First-principles data

## Ga3AlO6 (Cm), -1.5% biaxial strain in the (010) plane, other dimensions held
PBEsol results
calculated band gap: 2.87 eV
observed: Al0.5Ga1.5O3 (alloy, monoclinic beta, C2/m): band gap = 5.15 eV (film, XPS energy loss onset)

## zircon-type scandium phosphate (#141), -1% biaxial strain parallel to (001)
PET-OMat-S (machine-learned potential) results
energy relative to the unstrained cell: 1.584 meV/atom
mean in-plane stress, positive in tension: -2.404 GPa

## RbKRe4As4 (#12)
LDA results
shortest distance from Re to its first shell of neighbours: 2.470 Å
longest distance from Re to its first shell of neighbours: 2.825 Å

## YSc2InN4 (#119), +0.8% uniaxial strain parallel to [110]
PBEsol results
mean transverse strain: -0.174 %

## BiRuTi2O6 (R3)
PBEsol results
formation energy: -2.00 eV/atom

## 1T-platinum disulfide (#164)
HSE06 results
calculated smallest direct gap: 1.598 eV

## CoCu (#8)
PW91 results
remark: doubtful: it includes the strain energy of another functional's geometry
formation energy: 0.16 eV/atom

## SrPbTi2O6 (#123)
PBE results
calculated band gap: 1.89 eV
observed: Pb0.5Sr0.5TiO3 (alloy): optical gap = 3.55 eV (film)

## WNiSi (#38), strained +4.5% in shear between [010] and [100]
PBEsol results
density of states within about 0.4 eV of the Fermi level: 0.616 states/eV per atom

## In2Sb2S3Te2Se, nanosheet, at the lattice parameters of Bi2Sb2S3Te2Se
PBE results
calculated band gap: 0.81 eV

## B3 magnesium oxide, at the lattice parameters of ZnO
r2SCAN results
Poisson's ratio (Hill average): 0.322
longitudinal speed of sound in a polycrystal: 8.349 km/s
transverse speed of sound in a polycrystal: 4.275 km/s
elastic Debye temperature: 625.0 K
observed: unstrained MgO (Fm-3m): Debye temperature = 946 K (calorimetric, low-temperature limit); unstrained MgO (rock salt, Fm-3m): Poisson's ratio = 0.184 (293 K, Hill average of single-crystal constants, resonance), longitudinal speed of sound = 9.71 km/s (polycrystal), transverse speed of sound = 6.049 km/s (300 K, Hill average from single-crystal constants, ultrasonic pulse)

## SnCdF4 (#166)
PBEsol results
hole mass (harmonic mean over directions): 3.123 m_e
shear modulus (Hill average): 22.00 GPa
Young's modulus (Hill average): 61.28 GPa
elastic constant C11: 116.1 GPa
elastic constant C12: 83.50 GPa

## Cd2SeTe (R3m), +2% biaxial strain in the (0001) plane, other dimensions held
PET-OMAD-S (machine-learned potential) results
energy relative to the unstrained cell: 7.586 meV/atom
mean in-plane stress, positive in tension: 1.877 GPa

## HZO (HfZrO4) (#115), +1.6% [110] uniaxial strain, lateral dimensions fixed
PBE results
remark: doubtful
hole mass (harmonic mean over directions): 1.515 m_e

## PtSn4 (#68), -1.5% uniaxial strain parallel to [001]
r2SCAN results
remark: doubtful: the k-mesh, or the interpolation on it, may be too coarse
energy relative to the unstrained cell: 1.648 meV/atom
uniaxial stress, positive in tension: -1.435 GPa

## La2ScInO6 (P21/c)
PBEsol results
shear modulus (Hill average): 69.98 GPa
Young's modulus (Hill average): 183.4 GPa